Calculated properties

monoclinic CrFeB8 (space group C2/m) / DFT (PBE) / volume 7.4 Å³ per atom
GeSi13 (space group R3m) / DFT (PBE) / volume 20.6 Å³ per atom
trigonal PbCdS2 (space group P3m1), P = 3 GPa / DFT (PBEsol) / volume 27.3 Å³ per atom
In2GaNAs2 (space group P3m1) / PET-OMAD-S (machine-learned potential) / volume 22.3 Å³ per atom
trigonal In2GaAlN4 (space group P3m1), P3m1 atomic arrangement with 30% mixed pairs / GFN1-xTB (tight binding) / volume 14.9 Å³ per atom
GaAlAs2 (space group Cm), +0.75% uniaxial strain along [100] / GFN1-xTB (tight binding) / volume 22.9 Å³ per atom
WMoO6 (space group P4cc) / CHGNet 0.3.0 (machine-learned potential) (remark: doubtful) / volume 14.5 Å³ per atom
cubic LiMgPdSn (space group F-43m) / DFT (PBEsol) / volume 16.6 Å³ per atom; vs experiment: volume 16.54 Å³/atom (diffraction)
monoclinic ScInAl4N6 (space group Cm), -0.75% (010) biaxial strain / PET-MAD-S 1.6 (machine-learned potential) / volume 11.6 Å³ per atom
trigonal PbTiCSn (space group P3m1) / DFT (PBEsol) / volume 21.0 Å³ per atom
NaMgBO3 (space group C2/c) / CHGNet 0.3.0 (machine-learned potential) / volume 10.3 Å³ per atom; vs experiment: volume 10.02 Å³/atom (295 K, diffraction)
monoclinic Sc3Zn2CdGa3O12 (space group Cm) / DFT (PBEsol) / volume 11.6 Å³ per atom
rhombohedral Cd6S4TeSe (space group R3) / PBE+D3 / volume 27.3 Å³ per atom
tetragonal KCo2SbAs (space group I4mm) / DFT (PBEsol) / volume 20.5 Å³ per atom
In6PtGe2O9 (space group Fm-3m) / SevenNet-l3i5 (machine-learned potential) / volume 14.9 Å³ per atom; vs experiment: volume 14.14 Å³/atom (293 K, diffraction)
hexagonal Ni2In / DFT (PBEsol) / volume 13.5 Å³ per atom; vs experiment: volume 12.97 Å³/atom (diffraction)
cubic Eu2HgAl (space group Fm-3m) / DFT (PBE) / volume 28.4 Å³ per atom
tetragonal BaPbTi2O6 (space group P4/mmm) / AM05 / volume 12.4 Å³ per atom
rhombohedral Sn4S5Se3 (space group R3m) / DFT (PBEsol) / volume 24.4 Å³ per atom
trigonal Zn2SSe (space group P3m1) / Stillinger-Weber (force field) / volume 21.4 Å³ per atom
orthorhombic CoFe (space group Cmmm), uniaxially strained by -0.5% along [001] / SCAN / volume 11.2 Å³ per atom; vs experiment: unstrained CoFe (Pm-3m): volume 11.66 Å³/atom (diffraction)
tetragonal NaAgO (space group I4/mmm) / PET-MAD-S 1.6 (machine-learned potential) / volume 17.0 Å³ per atom; vs experiment: volume 17.43 Å³/atom (diffraction)
tetragonal Co2HfSi2 (space group I4/mmm) / PET-OMat-S (machine-learned potential) / volume 13.4 Å³ per atom
HfTi2Nb2N5 (space group R-3m), +1.2% uniaxial strain along [11-20] / PET-MAD-S 1.6 (machine-learned potential) / volume 10.5 Å³ per atom
trigonal TiS2 (space group P-3m1) / DFT-LDA / volume 17.4 Å³ per atom; vs experiment: volume 19.14 Å³/atom (diffraction)
tetragonal KBa4Sb3O (space group I4/mcm) / DFT (PBE) / volume 37.5 Å³ per atom
trigonal Mg2CdPAs (space group P3m1), +1.2% (0001) biaxial strain / DFT (PBE) / volume 21.6 Å³ per atom
WC-type NbN (space group P-6m2) / LAK / volume 11.4 Å³ per atom; vs experiment: volume 10.44 Å³/atom (diffraction)
hexagonal Y2SSe2 (space group P-6m2) / MACE-MPA-0 (machine-learned potential) / volume 30.4 Å³ per atom
orthorhombic Hf2NbTi2C5 (space group Imm2), +2% (001) biaxial strain / r2SCAN meta-GGA / volume 11.7 Å³ per atom
tetragonal Sr2AsF (space group P4/mmm) / DFT (PBEsol) / volume 25.5 Å³ per atom
tetragonal AuMnSb (space group I-4m2) / DFT (PBE) / volume 22.2 Å³ per atom; vs experiment: AuMnSb (F-43m): volume 21.58 Å³/atom (diffraction)